Computed values

| Formula | Space group | Case | Method | Result | measured |
|---|---|---|---|---|---|
| AgNi2RuO6 | R3 | 99Ru Mössbauer spectrum | r²SCAN | isomer shift against Ru metal (Ru) 0.08 mm/s; quadrupole coupling (Ru) 0.23 mm/s; field gradient Vzz (Ru) 3.00 ×10²¹ V/m²; field gradient's asymmetry (Ru) 0.00 | - |
| RuCsTeO6 | Imma | - | r²SCAN | sizes of spin moments (with spin-orbit coupling, Ru) 1.36 μB | - |
| Sc2NiGa2 | Amm2 | - | r²SCAN | calculated band gap 0.00 eV | - |
| Eu2Pt4AlSi3 | P-4m2 | - | r²SCAN | states at the Fermi level per eV per atom of its element (Eu 5d) 0.49; states at the Fermi level per eV per atom of its element (Eu 4f) 1.61; states at the Fermi level per eV per atom of its element (Pt 5d) 0.32; states at the Fermi level per eV per atom of its element (Al 3p) 0.45; states at the Fermi level per eV per atom of its element (Si 3p) 0.38 | - |
| Al3Ta2 | C2/m | - | r²SCAN | resistivity times mean free path along worst axis 24.6 ×10⁻¹⁶ Ω m² | - |
| CoMn | Pm-3m | - | r²SCAN | wavelength (dip in reflectance) 700 nm; reflectance (dip in reflectance) 41 % | - |
| YbCdSn | P-62m | - | r²SCAN | states at the Fermi level 0.17 per eV per atom | - |
| Au2RhSc | P4/mmm | - | r²SCAN | elastic constant (C11) 239 GPa; elastic constant (C12) 122 GPa; elastic constant (C13) 133 GPa; elastic constant (C33) 234 GPa; elastic constant (C44) 94.4 GPa; elastic constant (C66) 36.4 GPa | - |
| Sr2CaAu4Sn3 | P-4m2 | - | r²SCAN | permittivity at 633 nm (ε1) 2.1; permittivity at 633 nm (ε2) 19 | - |
| Co3Zr5 | P6_3/mcm | - | r²SCAN | net moment 0.00 μB/atom | - |
| BiPoI | P3m1 | - | r2SCAN+rVV10 | mean Bader basin volume (Bi) 28.3 Å³; mean Bader basin volume (Po) 43.5 Å³; mean Bader basin volume (I) 45.8 Å³ | - |
| C28H22CuN8O6 | P-1 | - | r2SCAN+rVV10 | bulk modulus 21 GPa | - |
| Pt2MoTa | P4/mmm | - | r²SCAN | resistivity times mean free path along worst axis 10.2 ×10⁻¹⁶ Ω m² | - |
| GaBa3N3 | P6_3/m | - | r²SCAN | electron mass (in the ab plane) 0.22 m_e; electron mass (along c) 0.63 m_e | - |
| Sn2InBa8 | C2/m | - | r²SCAN | states at the Fermi level per eV per atom of its element (Ba 5d) 0.33; states at the Fermi level per eV per atom of its element (In 5s) 0.012; states at the Fermi level per eV per atom of its element (In 5p) 0.22; states at the Fermi level per eV per atom of its element (Sn 5s) 0.015; states at the Fermi level per eV per atom of its element (Sn 5p) 0.059 | - |
| K4U5O21Te2 | P-1 | - | r²SCAN | elastic constant (C44) 32.6 GPa; elastic constant (C55) 29.3 GPa; elastic constant (C66) 29.0 GPa; elastic constant (C14) 8.4 GPa; elastic constant (C15) 10.3 GPa; elastic constant (C16) -1.9 GPa | - |
| ordered YSb0.75P0.25 | Cmmm | - | r2SCAN+rVV10 | elastic constant (C44) 32.5 GPa; elastic constant (C55) 74.2 GPa; elastic constant (C66) 32.0 GPa | - |
| AlCsPo2 | C2/c | - | r2SCAN+rVV10 | quadrupole coupling size (Al) 1.30 MHz; highest NQR line (Al) 0.377 MHz; field gradient Vzz (Po) -62.9 ×10²¹ V/m²; field gradient's asymmetry (Po) 0.06 | - |
| AlTaZrC | P-6m2 | - | r²SCAN | states at the Fermi level 0.40 per eV per atom | - |
| GaIr | C2/m | - | r²SCAN | mean Bader charge (Ir) -0.78 e; mean Bader charge (Ga) 0.78 e | - |
| CuLaBaTeSeS | Pnma | - | r2SCAN+rVV10 | mean Bader basin volume (Ba) 26.1 Å³; mean Bader basin volume (La) 22.2 Å³; mean Bader basin volume (Cu) 14.9 Å³; mean Bader basin volume (Te) 38.9 Å³; mean Bader basin volume (Se) 31.6 Å³; mean Bader basin volume (S) 27.8 Å³ | - |
| FeBiBa2S5 | Pnma | - | HSE06 | calculated band gap 2.18 eV | band gap 1.28 eV (orthorhombic Pnma, powder, UV-vis-NIR absorption) |
| Zn3Ag2Ac | P6/mmm | - | r²SCAN | mean Bader basin volume (Ac) 26.1 Å³; mean Bader basin volume (Ag) 20.5 Å³; mean Bader basin volume (Zn) 18.0 Å³ | - |
| hexagonal close-packed Tc | - | - | r²SCAN | wavelength (dip in reflectance) 400 nm; reflectance (dip in reflectance) 61 % | - |
| In5Ru2La4 | P2/m | - | r²SCAN | mean Bader basin volume (La) 23.7 Å³; mean Bader basin volume (Ru) 23.7 Å³; mean Bader basin volume (In) 31.6 Å³ | - |
| ZrBi3Tl3Te8 | R-3m | - | r2SCAN+rVV10 | electrons per atom (filled shells, Tl 6s) 1.9; band centre from the valence band top (filled shells, Tl 6s) -4.96 eV; electrons per atom (filled shells, Tl 6p) 1.2; electrons per atom (filled shells, Bi 6s) 2.0; band centre from the valence band top (filled shells, Bi 6s) -10.83 eV; electrons per atom (filled shells, Bi 6p) 2.5 | - |
| C12H12O3S | P-1 | - | r2SCAN+rVV10 | mean Bader charge (C) 0.19 e; mean Bader charge (H) 0.11 e; mean Bader charge (O) -1.22 e; mean Bader charge (S) 0.09 e | - |
| Fe3Se8 | R-3 | - | r²SCAN | states at the Fermi level per eV per atom of its element (Fe 3d) 0.66; states at the Fermi level per eV per atom of its element (Se 4p) 0.22 | - |
| MgCaCs2P2 | P-4m2 | - | r2SCAN+rVV10 | hole mass (in the ab plane) 2.4 m_e; hole mass (along c) 5.0 m_e | - |
| Ga3Zn2Ba2 | C2/m | - | r²SCAN | nearest neighbours (Zn–Ga) 2.55 Å; nearest neighbours (Ga–Ga) 2.58 Å; nearest neighbours (Ba–Ga) 3.38 Å | - |
| TaIrCu4 | F-43m | - | r²SCAN | states at Fermi level with spin-orbit coupling 0.16 per eV per atom; cohesive energy with spin-orbit coupling 5.09 eV/atom | - |
| In3Pt2Ca | Pn-3m | - | r²SCAN | mean Bader charge (Ca) 1.36 e; mean Bader charge (Pt) -1.45 e; mean Bader charge (In) 0.51 e | - |